Simulation summary

At the GGA-PBE level, ordered Ta<sub>0.25</sub>Nb<sub>0.75</sub>N (Pmm2) (pressure: 1.5 GPa) shows a theoretical direct gap E<sub>g</sub>,dir of 0.653 eV.
At the TPSS level, a sheet of AuBr (+6% uniaxial strain in its plane, at right angles to a shortest lattice vector) shows a valence band maximum below the vacuum level of 5.43 eV.
At the GGA-PBE level, the Pt-Cu compound PtCu<sub>3</sub> (Pm-3m) (pressure: 2.5 GPa) shows a theoretical band gap of 0.00 eV. Measurements on PtCu3 (ordered L1_2, Pm-3m) at ambient pressure find a band gap of 0 eV (metallic, no gap).
According to HSE, ordered Si<sub>0.5</sub>Ge<sub>2.5</sub>N<sub>4</sub> (Pm) has a theoretical band gap of 3.82 eV.
At the PET-OMat-S (machine-learned potential) level, ordered Cs<sub>0.75</sub>Rb<sub>0.25</sub>Cl (P4/mmm) shows a configurational energy relative to the ordered Cmmm structure containing 33% unlike pairs of 0.401 meV per atom.
According to GGA-PBE, Fe2ScIn3S8 (R-3m) has a lattice parameter along the a axis of 7.551 angstrom, a c-axis lattice parameter of 18.25 angstrom, a mass density of 4.187 g cm⁻³, a mean distance to the closest neighbouring atom of 2.416 angstrom, a minimum distance from S to its nearest neighbors of 2.326 angstrom and a longest S bond length in the first coordination shell of 2.664 angstrom.
At the MACE-MPA-0 (machine-learned potential) level, PbZn<sub>4</sub>S<sub>4</sub>Se (R3m) shows a lowest Γ-point phonon frequency excluding acoustic modes (imaginary reported as negative) of 14.20 cm⁻¹.
At the SevenNet-l3i5 (machine-learned potential) level, WCrCuAl5 (P4/mmm) shows a C<sub>44</sub> of 58.14 GPa.
According to PET-OMAD-S (machine-learned potential), delta-AuSn (P6<sub>3</sub>/mmc) has an average volume per atom of 22.5 A^3/atom. Experiment gives it a volume of 22.35 Å³/atom (diffraction).
At the PET-MAD-S 1.6 (machine-learned potential) level, Si5GeN8 (Pm) shows an E<sub>form</sub> of -1.11 eV atom⁻¹.
According to MACE-MPA-0 (machine-learned potential), the cobalt lead antimonide Co<sub>6</sub>PbSb (P4/mmm) has an average volume per atom of 13.3 A^3/atom.
At the GGA-PBEsol level, the Fe-Co-Pd compound Fe<sub>2</sub>CoPd (Cmmm) (remark: doubtful) shows a unit cell dimension b of 7.188 angstrom.
According to optB88-vdW, the Sc-V-Mo compound ScVMo<sub>2</sub> (P2/m) ((010) plane strained biaxially by +3%) has a density of states within about 0.2 eV of the Fermi energy of 1.012 states/eV per atom and a mean Fermi speed of 3.750 10⁵ m/s.
At the GGA-PBEsol level, tetragonal GeS2 (I-42d) (-0.5% biaxial strain in the (110) plane) shows a lattice parameter along the a axis of 5.570 angstrom, a c-axis lattice parameter of 8.992 angstrom, a mass density of 3.255 g cm⁻³, a mean distance to the closest neighbouring atom of 2.235 angstrom, a minimum distance from S to its nearest neighbors of 2.235 angstrom and a longest S bond length in the first coordination shell of 2.236 angstrom. In experiments on unstrained GeS2 (II, I-42d), a = 5.48, c = 9.14 Å. In experiments on unstrained GeS2 (orthorhombic, Fdd2), the density is 2.94 g/cm³ (single crystal).
According to GGA-PBE, L12 TaIr3 (Pm-3m) has a density of states within about 0.2 eV of the Fermi energy of 0.368 states/eV per atom and a mean Fermi speed of 6.019 10⁵ m/s.
According to GFN1-xTB (tight binding), HfTi3O8 (C222) (-3% biaxial strain in the (100) plane) has a strain-induced change in total energy of 12.07 meV per atom and a half-trace of the in-plane stress tensor (compression negative) of -6.175 GPa.